Calculations on Mn4Ga3Al (space group Pmmm, No. 47) (lattice parameters set to Ti4Ga3Al values) with rSCAN yield a net magnetization of 1.72 Bohr magnetons per atom.
Calculations on SiGeO4 (space group F-43m, No. 216) with GGA-PBEsol (remark: without LO-TO splitting) yield an ω_max(Γ) of 1143 1/cm.
Calculations on CoAuTl3 (space group P3m1, No. 156) with DFT-LDA yield a mean atomic volume of 20.6 A^3/atom.
Calculations on a 2D form of BiOCl with PET-MAD-S 1.6+D3(BJ) (machine-learned potential) yield an average in-plane Young's modulus of the sheet of 90.91 N/m.
With PET-MAD-S 1.6+D3(BJ) (machine-learned potential), we obtain for γ-Ge3N4 (space group Fd-3m, No. 227) a relative energy vs. the P31c polymorph of 85.52 meV atom⁻¹.
With HSE06@PBE, we obtain for HfSiO4 (space group I4_1/amd, No. 141) (+1.2% strain applied along the [100] axis) a calculated minimum vertical band gap of 7.589 eV.
Calculations on La8Mn4O17 (space group C2, No. 5) with r2SCAN meta-GGA yield a maximum local spin moment of 4.370 μ_B.
Calculations on AlTa5C6 (space group P-3m1, No. 164) with r2SCAN meta-GGA yield a mean atomic volume of 10.9 A^3/atom.
With GGA-PBE, we obtain for PtAg (space group P4/mmm, No. 123) a theoretical density of 15.20 g cm⁻³, an average nearest-neighbor distance ⟨dNN⟩ of 2.794 Å, a lattice parameter along the a axis of 2.794 Å, a c of 4.238 Å and a mean distance between the silver site and the 12 closest atoms of 2.863 Å.
With GGA-PBE, we obtain for Pb2HfSnO6 (space group P4/mmm, No. 123) a mean atomic volume of 14.2 A^3/atom.
Calculations on PtIr (space group R-3m, No. 166) with GGA-PBEsol yield a mean atomic volume of 14.5 A^3/atom.
When SnS (Pnma) is measured, the longitudinal speed of sound is 3715 m/s, or 3.715 km/s (ultrasonic pulse echo) and the transverse speed of sound is 1701 m/s (ultrasonic pulse echo). When SnS (orthorhombic, Pnma) is measured, the Debye temperature is 270 K (80 K). With SevenNet-l3i5 (machine-learned potential), we obtain for rock-salt SnS (space group Fm-3m, No. 225) a longitudinal sound velocity vl (polycrystalline) of 4.175 km/s, a polycrystalline transverse sound velocity of 2.094 km/s and an elastic Debye temperature θD of 239.2 K.
Calculations on a 2D form of HfPtS2Te2 (+0.75% uniaxial strain along the shortest lattice vector) with GGA-PBE yield an in-plane lateral strain of -0.123 %.
Calculations on YMnGe2O7 (space group Cmme, No. 67) with PBE+U yield a maximum local spin moment of 3.850 μ_B.
Calculations on GaAl5N3As3 (space group P3m1, No. 156) with GGA-PBEsol yield a lowest ω_opt(Γ) (< 0 if imaginary) of 42.81 1/cm.
Calculations on CrV4TaO12 (space group Cmmm, No. 65) with GGA-PBE yield a mean atomic volume of 10.4 A^3/atom.
Calculations on Pb3SiSe (space group P3m1, No. 156) with r2SCAN meta-GGA yield a mean atomic volume of 30.8 A^3/atom.
Measurements on In (I4/mmm) find a Debye temperature of 108 K (low-temperature value). Calculations on In (space group I4/mmm, No. 139) with PBE+D3 yield an elastic Debye temperature θD of 96.83 K.
Calculations on Lu2In3Zn3 (space group Pmm2, No. 25) with GGA-PBE (remark: doubtful) yield a near-Fermi-level density of states (DOS, window half-width ≈ 0.2 eV) of 0.413 states/eV per atom.
With GLLB-SC, we obtain for PbCdSSe (space group P3m1, No. 156) a calculated minimum vertical band gap of 0.538 eV.
Calculations on MnFeCoNi (space group Pmm2, No. 25) (+0.8% strain applied along the [100] axis) with MACE-MPA-0 (machine-learned potential) yield an E(ε) − E(0) of 0.251 meV atom⁻¹ and a uniaxial stress (+ tensile, − compressive) of 0.843 GPa.
With GGA-PBEsol, we obtain for alpha-WO3 (space group P4/nmm, No. 129) (-1% equibiaxial strain in (001)) (remark: doubtful) a hole effective mass mh* harmonically averaged over directions of 1.619 m₀ and an E(ε) − E(0) of 4.318 meV atom⁻¹.
Calculations on Ba2ZrTiO6 (space group P4mm) with revPBE (remark: doubtful: it includes the strain energy of another functional's geometry) yield a relative energy vs. the Fm-3m polymorph of -6.81 meV atom⁻¹.
Calculations on WHfSTe3 (space group P3m1, No. 156) (lattice parameters set to WMoSTe3 values) with r2SCAN+rVV10 yield a calculated electronic band gap of 0.00 eV.
With GGA-PBE, we obtain for AgAuBi2 (space group Immm, No. 71) (remark: without LO-TO splitting) an ω_max(Γ) of 146 1/cm.
Measurements on Cd2SnO4 (Pbam) find a volume of 12.51 Å³/atom (diffraction). Calculations on inverse spinel Cd2SnO4 (space group Imma, No. 74) with GGA-PBE yield a mean atomic volume of 14.7 A^3/atom.
With GGA-PBEsol, we obtain for MgFe2O4 (space group I41/amd) (-2.4% uniaxial strain along [100], other dimensions held) an average nearest-neighbor distance ⟨dNN⟩ of 1.971 Å, a minimum first-shell coordination distance d_min of O of 1.960 Å and a longest O–neighbour distance in the first coordination sphere of 2.048 Å.
With GGA-PBEsol, we obtain for Ga2PSb (space group R3m, No. 160) (under an applied pressure of 2 GPa) a lattice parameter along the a axis of 4.041 Å, a c of 19.92 Å, a theoretical density of 5.166 g cm⁻³, an average nearest-neighbor distance ⟨dNN⟩ of 2.408 Å and a mean distance between the gallium site and the 4 closest atoms of 2.484 Å.
With SevenNet-0 (machine-learned potential), we obtain for SrPbTi2O6 (space group I4mm, No. 107) a single-crystal elastic constant C44 of 59.61 GPa, a Hill-averaged Poisson ratio of 0.241, a longitudinal sound velocity vl (polycrystalline) of 4.403 km/s, a polycrystalline transverse sound velocity of 2.571 km/s and an elastic Debye temperature θD of 361.5 K.
Calculations on TiTaGe2Si2 (space group F222, No. 22) (-0.75% strain applied along the [100] axis) with r2SCAN meta-GGA yield a near-Fermi-level density of states (DOS, window half-width ≈ 0.2 eV) of 0.268 states/eV per atom, an E(ε) − E(0) of 0.850 meV atom⁻¹ and a uniaxial stress (+ tensile, − compressive) of -2.365 GPa.
In experiments on MgO (rock salt, Fm-3m) at ambient pressure, the band gap is 7.7 eV. Calculations on wurtzite MgO (under an applied pressure of 1.5 GPa) with WC yield a calculated electronic band gap of 3.35 eV.
With GGA-PBE, we obtain for WZrS2Te2 (space group P-6m2) a near-Fermi-level density of states (DOS, window half-width ≈ 0.2 eV) of 0.551 states/eV per atom.